Simulation summary

r²SCAN run on Na3AuO2 (space group P42/mnm) finished: average volume per atom = 17.7 Å³ per atom [measured: volume = 17.97 Å³/atom (diffraction)]
r²SCAN run on Nb3S4 (space group P63/m), (11-20) surface finished: work function Φ = 4.72 eV
r2SCAN+U run on KAg23Ni7InF48 (space group P-1) finished: formation energy from the elements = -1.63 eV atom⁻¹
r2SCAN+rVV10 run on Mg2HgSe2 (space group P3c1) finished: crystallographic density Dx = 5.14 g/cc, decomposition energy (negative if stable) = 126 meV atom⁻¹, crystal binding energy relative to isolated atoms = 3.01 eV atom⁻¹
r2SCAN+rVV10 run on CsGaC7Sb2(010) surface (space group C2/m) finished: γ_surf = 0.14 J/m^2
r²SCAN run on GeSi2C3 (space group Cmc21) finished: high-frequency dielectric constant ε∞ (r2SCAN) = 6.96
r²SCAN run on ZrFe4P2(211) surface (space group P42/mnm) finished: γ_surf = 1.74 J/m^2
PBEsol run on Sc2Zr3Pb2B8 (space group P-6m2) finished: formation energy from the elements = -0.85 eV atom⁻¹
r²SCAN run on Ag5CdBeAl5Te12 (space group C2), (10-1) surface finished: γ_surf = 0.35 J/m^2
r²SCAN run on LiMnPd14S16 (space group Cm) finished: crystallographic density Dx = 6.12 g/cc, decomposition energy (negative if stable) = 31 meV atom⁻¹, crystal binding energy relative to isolated atoms = 3.94 eV atom⁻¹
r²SCAN run on HfTe3O8 (space group Ia-3) finished: crystallographic density Dx = 6.25 g/cc, crystal binding energy relative to isolated atoms = 4.76 eV atom⁻¹
HSEsol run on BaSr7Zn8O16 (space group Pm) finished: calculated band gap with SOC = 3.89 eV, crystallographic density Dx = 5.84 g/cc, decomposition energy (negative if stable) = 8 meV atom⁻¹
r²SCAN run on B5C2N5 (space group Pmma) finished: shear modulus of elasticity = 94 GPa, modulus of elasticity in tension = 227 GPa
r²SCAN run on RbLaZnTe3 (space group Cmcm) finished: magnetic moment per atom = 0.00 Bohr magnetons per atom
r2SCAN+rVV10 run on Sm5Ag2Sb (space group I4/mcm), (102) surface finished: γ_surf = 1.15 J/m^2
r²SCAN run on barium platinate (BaPtO3) (space group P63/mmc), (10-12)-oriented surface (remark: perhaps lowered by a distortion) finished: γ_surf = 0.94 J/m^2
an estimate of Ce³⁺'s light (r2SCAN+U ΔSCF and a learned potential's force constants, scaled to measurement) run on YAlBr6 (space group P-1) finished: estimated Ce³⁺ 5d→4f emission energy = 3.13 eV
r2SCAN+D4 run on Y2O2(CO3) (space group C2/c) finished: calculated electronic band gap = 5.03 eV
r²SCAN run on CaYSc4O8 (space group Pmn21) finished: shear modulus of elasticity = 91 GPa, modulus of elasticity in tension = 231 GPa
r²SCAN run on TiSi2O6(112) surface (space group C2/c) finished: ionization potential = 7.88 eV
r2SCAN+rVV10 run on PtP4F12(110) surface (space group I-43m) finished: ionization potential = 6.97 eV
r²SCAN run on MgSnP2(100) surface (space group Pna21) finished: γ_surf = 0.74 J/m^2
HSE06 run on (NH4)6Rb3TlMg9RuF30 (space group P1) finished: formation energy from the elements = -2.13 eV atom⁻¹
BEEF-vdW run on Li2Ca6NiCu3As6 (space group P-62m) finished: magnetic moment per atom = 0.00 Bohr magnetons per atom